{"compound": "elemental sodium", "space_group": "I4/mmm, no. 139", "method": "AM05+SOC", "calculated band gap [eV]": 0.00, "expt.": "Na (bcc, Im-3m): band gap 0 eV (a metal, no gap)"}
{"compound": "CuK2Sb", "space_group": "Cmcm, no. 63", "system": "+2% isotropic strain within the (001) plane", "method": "DFT (r2SCAN)", "d_max from Sb to its first coordination shell [Å]": 2.507, "ε_zz (z normal to the (001) plane) [%]": -1.759}
{"compound": "Ga2AlIn3P3As3", "space_group": "P31m, no. 157", "system": "P31m-type order, 33% pairs of dissimilar atoms", "method": "MACE-MPA-0+D3(BJ) (machine-learned potential)", "formation energy [eV/atom]": -0.24}
{"compound": "Ni2HfSi2", "space_group": "I4/mmm, no. 139", "system": "uniaxial [001] strain of +2%", "method": "DFT-PBEsol", "cell volume per atom [A^3/atom]": 13.3}
{"compound": "Zr2SrBaO6", "space_group": "Imm2, no. 44", "system": "under 20 GPa", "method": "DFT-PBEsol", "remark": "doubtful", "direction-averaged hole mass m_h (harmonic mean) [mₑ]": 0.803}
{"compound": "HfN", "space_group": "P63mc", "method": "DFT-PBEsol", "K_0 [GPa]": 200, "expt.": "HfN (Fm-3m): bulk modulus 260 GPa"}
{"compound": "rock-salt RbBr", "space_group": "Fm-3m", "system": "at 4 GPa", "method": "PBE+SOC", "cell volume per atom [A^3/atom]": 35.2, "expt.": "RbBr (Fm-3m) at ambient pressure: volume 40.65 Å³/atom (diffraction)"}
{"compound": "Cu2SrO3", "space_group": "Cmmm, no. 65", "system": "under 1.5 GPa", "method": "DFT (r2SCAN)", "near-Fermi-level density of states (DOS, window half-width ≈ 0.2 eV) [states/eV per atom]": 0.302}
{"compound": "GeSi2N4", "space_group": "Pm, no. 6", "method": "GFN1-xTB (tight binding)", "remark": "doubtful", "electron band mass [mₑ]": 1.32}
{"compound": "AlInN2", "space_group": "P3m1, no. 156", "method": "DFT-PBE", "lattice parameter along the a axis [Å]": 3.340, "c-axis length [Å]": 16.44, "calculated density [g cm⁻³]": 5.327, "average nearest-neighbor distance [Å]": 1.980}
{"compound": "NiPd5Co10", "space_group": "Pm, no. 6", "method": "EAM (force field)", "K_0 [GPa]": 174}
{"compound": "Bi3SbTe6", "space_group": "Pm", "system": "+2.4% uniaxial strain along [100], other dimensions held", "method": "hybrid DFT (HSE06)", "calculated smallest valence-to-conduction band gap at the same k-point [eV]": 0.670}
{"compound": "silicon(IV) sulfide", "space_group": "P6_3/mmc, no. 194", "method": "PET-OMAD-S (machine-learned potential)", "remark": "doubtful: it includes the strain energy of another functional's geometry", "formation energy [eV/atom]": -0.21, "expt.": "SiS2 (Ibam): formation enthalpy -250.6 kJ/mol (298 K)"}
{"compound": "LiGd2ZnIn2", "space_group": "P-6m2", "method": "PET-OMat-S (machine-learned potential)", "K_0 [GPa]": 45}
{"compound": "Ga2ScBP4", "space_group": "Pm, no. 6", "method": "DFT-PBE", "direction-averaged hole mass m_h (harmonic mean) [mₑ]": 0.701}
{"compound": "alpha-trisilicon tetranitride", "system": "ε_biax = +2.4% in the (0001) plane, all other strains zero", "method": "GFN1-xTB (tight binding)", "remark": "doubtful", "direction-averaged hole mass m_h (harmonic mean) [mₑ]": 2.595}